* Al4CuRu (space group I422, No. 97), uniaxially strained by +1% along [110]: PBE cell length a 6.019 Å, c-axis lattice parameter 5.161 Å, density ρ 4.842 g/cm³, average nearest-neighbor distance ⟨d_NN⟩ 2.572 Å, shortest Cu–X distance (X in the first shell) 2.566 Å, longest center-to-vertex distance in the Cu coordination polyhedron 2.583 Å
* BaBr2ClCs (space group P4/mmm, No. 123): LAK computed E_g 4.51 eV
* fergusonite LaNbO4 (space group C2/c), +1.5% biaxial strain in the (001) plane: PBEsol cell length a 7.350 Å, b 11.58 Å, c-axis lattice parameter 5.185 Å, density ρ 5.943 g/cm³, average nearest-neighbor distance ⟨d_NN⟩ 1.972 Å, shortest O–X distance (X in the first shell) 1.855 Å [experiment: LaNbO4 (C2/c): a = 7.358, b = 11.538, c = 5.213 Å (single crystal, single-crystal X-ray diffraction, on the paper's own axes); unstrained LaNbO4 (monoclinic, C2/c): density = 5.906 g/cm³ (powder, X-ray density, XRD unit cell)]
* SSeW, two-dimensional structure, ε_biax = -1% in plane: PBE+SOC (remark: doubtful) CBM depth below vacuum 3.36 eV
* Ge3NbO8 (space group P-4m2, No. 115): PBEsol volume per atom 10.1 A^3/atom
* Ba2Zr2N3F3 (space group P4mm), -0.5% biaxial strain in the (001) plane: PBE energy relative to the unstrained structure 0.578 meV atom⁻¹, mean in-plane stress (negative in compression) -0.964 GPa
* GeOV2 (space group Cmmm, No. 65): PBEsol density of states within about 0.2 eV of the Fermi energy 0.725 states/eV per atom, mean magnitude of the group velocity on the Fermi surface 2.998 10⁵ m/s
* AlGa2N3 (space group Immm, No. 71): CHGNet 0.3.0 (machine-learned potential) volume per atom 9.4 A^3/atom
* AsClGa2 (space group Pmn2_1, No. 31), [001], [010] shear strain component = +3.38%: rev-vdW-DF2 density of states within about 0.2 eV of the Fermi energy 0.055 states/eV per atom
* cubic rubidium lead iodide (space group Pm-3m, No. 221): WC reciprocal of the direction-averaged inverse hole effective mass 0.111 m0
* NbSe3TeW (space group P3m1, No. 156), biaxially strained by +3% in the (0001) plane: LDA computed E_g 0.00 eV
* HfO4Ta (space group R-3m, No. 166), uniaxially strained by -1% along [0001]: PBE volume per atom 10.7 A^3/atom
* Ge3Si2Ta (space group P3m1, No. 156): PBEsol volume per atom 22.3 A^3/atom
* L10 FeNi (space group P4/mmm, No. 123), [110], [001] shear strain component = +1.8%: WC net magnetization 1.57 Bohr magnetons per atom [experiment: unstrained Fe0.5Ni0.5 (alloy, Fm-3m): saturation moment per atom = 1.65 μB (magnetisation)]
* Al2LiRh (space group Fm-3m, No. 225), biaxially strained by -1% in the (001) plane: PET-OMat-S (machine-learned potential) lowest zone-center optical phonon frequency (negative if imaginary) 197.5 cm-1
* HfGe2SiO8 (space group Cmm2): revPBE (remark: doubtful: it includes the strain energy of another functional's geometry) formation energy -2.05 eV/atom